At the DFT-r2SCAN level, Fe4ZrSc (F-43m, No. 216) shows an average volume per atom of 14.7 A^3/atom.

According to DFT-PBEsol, CaCu4P2 (P42/mnm) has an average volume per atom of 13.8 A^3/atom.

At the r2SCAN+U level, CrVO3 (Ibca) shows an average volume per atom of 10.2 A^3/atom.

At the DFT-r2SCAN level, GaCsH3 (P-1, No. 2) shows an average volume per atom of 19.9 A^3/atom.

According to DFT-r2SCAN, TcWTaC2N (Amm2, No. 38) has an average volume per atom of 10.3 A^3/atom.

According to DFT-r2SCAN, AlY2N3 (Pnma, No. 62) has an average volume per atom of 13.0 A^3/atom.

At the DFT-r2SCAN level, NaNi2AlO6 (C2/m) shows an average volume per atom of 11.3 A^3/atom.

According to DFT-r2SCAN, In5Rh6Ta (R3m, No. 160) has an average volume per atom of 18.2 A^3/atom.

At the DFT-HSE06 level, Lu2Ca9O12 (C2/m, No. 12) shows an average volume per atom of 14.2 A^3/atom.

According to r2SCAN+rVV10, GaRbSe2 (C2/c, No. 15) has an average volume per atom of 29.5 A^3/atom.

At the DFT-r2SCAN level, Mo2VCr2O12 (Pbcn, No. 60) shows an average volume per atom of 15.3 A^3/atom.

According to r2SCAN+rVV10, AgNaF4 (Cmc21, No. 36) has an average volume per atom of 13.3 A^3/atom. When AgNaF4 (I4/mcm) is measured, the volume is 13.50 Å³/atom (diffraction).

According to DFT-PBEsol, NaReN2F (P4/mmm) has an average volume per atom of 12.2 A^3/atom.

According to r2SCAN+rVV10, pyrochlore lanthanum cerate has an average volume per atom of 15.8 A^3/atom.

At the DFT-r2SCAN level, Pb2GaTaO6 (R3) shows an average volume per atom of 12.6 A^3/atom.

At the DFT-r2SCAN level, OsSc2Ra (P4/nmm, No. 129) shows an average volume per atom of 35.2 A^3/atom.